r2SCAN predicts that zinc-blende Sn$_{0.5}$Ge$_{0.5}$ has a formation energy from the elements of 0.03 eV/atom.
r2SCAN predicts that spinel ZnCr$_{2}$O$_{4}$ has a formation energy from the elements of -2.28 eV/atom. When it is measured, the formation enthalpy is -1550 kJ/mol (298 K, thermochemical tables).
r2SCAN gives Fe$_{4}$Co$_{5}$ in I4/mmm a formation energy from the elements of -0.14 eV/atom.
r2SCAN gives YCuAl in P$\bar{6}$2m a formation energy from the elements of -0.49 eV/atom.